Computed values

r²SCAN predicts that pyrochlore Nd2Sn2O7 has a volume of 13.6 Å3/atom.
HSE06 gives CuAlSiSe4 (I-4) a computed minimum vertical gap between the valence and conduction bands of 3.23 eV, a ρ_calc of 4.37 g/cm^3 and a decomposition energy ΔEd (compound minus competing phases) of 21 meV per atom. When CuAlSiSe4 (tetragonal) is measured, the density is 4.23 g/cm³.
r²SCAN predicts that ThMn2Ge2 (I4/mmm) has a ρ_calc of 8.58 g/cm^3, a decomposition energy ΔEd (compound minus competing phases) of -126 meV per atom, a cohesive energy Ec of 4.63 eV atom⁻¹ and a DOS at EF of 0.26 per eV per atom.
r2SCAN+rVV10 predicts that RuNbO4 (I41md) has a net magnetization of 0.17 μ_B/atom.
r²SCAN gives NiSbTe (P213) an E_f of -0.20 eV atom⁻¹.
HSE06 gives ordered Mg0.5Zn0.5O (Pmc21) a computed minimum vertical gap between the valence and conduction bands of 3.86 eV. In the lab, Mg0.5Zn0.5O (alloy, P63mc) shows a band gap of 4.5 eV (film).
r²SCAN gives the (100) surface of Ni8Zn (I4/mmm) an E_surf of 2.30 J/m^2.
r²SCAN gives CuGeAsSe (R3m) a ρ_calc of 5.54 g/cm^3, a decomposition energy ΔEd (compound minus competing phases) of -4 meV per atom, a cohesive energy Ec of 3.48 eV atom⁻¹ and a DOS at EF of 0.12 per eV per atom.